DFT results

Fe3GaNi4 (I4/mmm, #139) was studied in DFT-r2SCAN, where its bulk modulus K equals 187 GPa. Within DFT-r2SCAN, low-temperature Ge3Ru2 is found to have a bulk modulus K of 185 GPa. Within r²SCAN+U, AlO9V3 (C2/c, #15) is found to have a bulk modulus K of 49 GPa. IrSi3Y (I4mm, #107) was studied in DFT-r2SCAN, where its bulk modulus K equals 139 GPa. Within r²SCAN+rVV10, rubidium tetraperoxoniobate (I-42m, #121) is found to have a bulk modulus K of 39 GPa. Cu3Ni5 (R-3m, #166) was studied in DFT-r2SCAN, where its bulk modulus K equals 196 GPa. hexagonal Laves phase Al2Hf was studied in r²SCAN+rVV10, where its bulk modulus K equals 130 GPa. Within DFT-r2SCAN, LiNbO3-type magnesium titanium trioxide is found to have a bulk modulus K of 176 GPa. As measured, MgTiO3 (R-3) has a bulk modulus of 161 GPa (single crystal, high-pressure single-crystal X-ray diffraction). Within DFT-r2SCAN, NdNiAl (P-62m) is found to have a bulk modulus K of 88 GPa. GaMnNi3 (Immm, #71) was studied in DFT-r2SCAN, where its bulk modulus K equals 176 GPa. Within r²SCAN+rVV10, ErNaP2S6 (P-1, #2) is found to have a bulk modulus K of 34 GPa. Within r²SCAN+U+rVV10, 2H-copper aluminum dioxide (P6_3/mmc, #194) is found to have a bulk modulus K of 192 GPa. In the lab, CuAlO2 (R-3m) shows a bulk modulus of 200 GPa (high-pressure X-ray diffraction). Al4FeTh (Cmcm, #63) was studied in DFT-r2SCAN, where its bulk modulus K equals 96 GPa. Within DFT-r2SCAN, HfLiSe2 (P-3m1, #164) is found to have a bulk modulus K of 58 GPa. Within DFT-r2SCAN, Al2As2Ca (R-3m, #166) is found to have a bulk modulus K of 64 GPa. Within r²SCAN+rVV10, Zn4Te3S (Pmm2) is found to have a bulk modulus K of 57 GPa. ScMn6Ge6 (P6/mmm) was studied in DFT-r2SCAN, where its bulk modulus K equals 139 GPa. dititanium nitride (P4/mmm, #123) was studied in DFT-r2SCAN, where its bulk modulus K equals 213 GPa. Within r²SCAN+rVV10, Bi2Rh (P2_1/c, #14) is found to have a bulk modulus K of 98 GPa. Within DFT-r2SCAN, CaGeO8P2 (C2/c, #15) is found to have a bulk modulus K of 92 GPa. P3SeY4 (I4/mmm, #139) was studied in DFT-r2SCAN, where its bulk modulus K equals 90 GPa. Within DFT-r2SCAN, La2PdGa7 (P4mm) is found to have a bulk modulus K of 82 GPa. BaLa3Te4 (Cmmm) was studied in r²SCAN+rVV10, where its bulk modulus K equals 52 GPa. O5Sn2W (P2_1/c, #14) was studied in DFT-r2SCAN, where its bulk modulus K equals 27 GPa. FeGa4Mn3 (P4/mmm, #123) was studied in DFT-r2SCAN, where its bulk modulus K equals 111 GPa. Ru2SiY2 (C2/c, #15) was studied in DFT-r2SCAN, where its bulk modulus K equals 121 GPa. Within r²SCAN+rVV10, AgBaBi (P6_3/mmc, #194) is found to have a bulk modulus K of 41 GPa. Y7In3N2 (I4/mmm) was studied in r²SCAN+rVV10, where its bulk modulus K equals 80 GPa. As4Ba4Ge (P-43n, #218) was studied in r²SCAN+rVV10, where its bulk modulus K equals 41 GPa. Within DFT-r2SCAN, Al7O48RhY24 (P1, #1) is found to have a bulk modulus K of 149 GPa. Ti6ZnSn (P-6m2) was studied in DFT-r2SCAN, where its bulk modulus K equals 109 GPa. Within DFT-r2SCAN, CuNi6Zn3 (P2_1/m, #11) is found to have a bulk modulus K of 181 GPa.